First-principles data

AlCuSeTe in Cc, (0 1 0)-oriented surface, 12.2 Å film / HSE06 hybrid DFT / surface energy σ 0.4 J m⁻²
LaSeF (lanthanum fluoride selenide) in P63/mmc, (11-20)-oriented surface, 8.4 Å film / TPSS (remark: doubtful: it includes the strain energy of another functional's geometry) / surface energy σ 0.7 J m⁻²
CaCs2Cl2IBr in Cmcm / r2SCAN meta-GGA / volume 40 Å3/atom
Fe3Ta2La in P4/mmm, (1 1 0)-oriented surface, 10.7 Å film / PET-OMat-S (machine-learned potential) / surface energy σ 1.6 J m⁻²
HfZrTi4N6 in Cm / WC / ΔE_f -2.1 eV atom⁻¹
CrMo in Pm-3m / r2SCAN meta-GGA / volume 14 Å3/atom
La2BaSe3 in P-3m1, (10-10)-oriented surface, 15.0 Å film / r2SCAN meta-GGA / surface energy σ 1.1 J m⁻²
Sn3GeS4Se4, neutral selenium vacancy (site 1 of 4) in a sheet, 36-atom cell, from the pure elements / GGA-PBEsol / defect formation energy 1.0 eV
Cs2MgCl4 in I4/mmm / MS-PBEl / volume 34 Å3/atom [observed: Cs2MgCl4 (Pnma): volume = 34.72 Å³/atom (diffraction)]
InCuPtHf in F-43m, (1 1 0)-oriented surface, 9.1 Å film / DFT-LDA / WF 4.2 eV
Mg4YCu2 in R-3m, neutral Y-on-Mg antisite (4-fold site), 28-atom cell, from the pure elements / r2SCAN+SOC (remark: doubtful: it includes the strain energy of another functional's geometry) / defect formation energy 0.6 eV
B20 nickel monosilicide in P213 / DFT-LDA / density of states N(E) averaged over approximately E_F ± 0.4 eV 0.364 states/eV per atom